DFT results

According to DFT (r2SCAN), In1 Na1 O2 in R-3m, no. 166 has a lattice constant a of 3.241 angstrom and a lattice constant c of 16.317 angstrom. In the lab, it shows a = 3.235 Å (rhombohedral delafossite, hexagonal setting).
At the DFT (r2SCAN) level, Ca2ZnSi2O7 in P-421m (remark: of the electrons alone, at long wavelengths) shows an index of refraction (n) of 1.69 and a refractive index anisotropy (Δn) of 0.00890. Experiment gives it a refractive index of 1.657 (at 589 nm, along c).
At the OFR2 level, cubic NbC (remark: the same as without the splitting, since it is a metal in OFR2) shows a frequency of the highest optical mode at Γ with LO–TO splitting of 521 cm^-1.
According to hybrid DFT (HSE06), Bi1 O12 Pb3 V3 in Cc, no. 9 (with r2SCAN cell and atomic positions) has a computed band gap Eg of 3.70 eV.
At the DFT-LDA level, half-Heusler LiZnN shows an atomic volume of 9.1 Å³/atom. In experiments on LiZnN (F-43m), the volume is 9.67 Å³/atom (diffraction).
According to vdW-DF-cx, spinel CdCr2S4 in Fd-3m, no. 227 has an enthalpy of formation of -0.73 eV/atom.
According to r2SCANh, Bi1 P1 S4 in Ibca, no. 73 has a computed smallest direct gap of 2.46 eV.
At the CAM-B3LYP level, Sn2P2Se6 in P21/c (on the r2SCAN+rVV10 structure) shows a computed smallest direct gap of 4.42 eV. Experiment gives it a band gap of 1.73 eV (single crystal).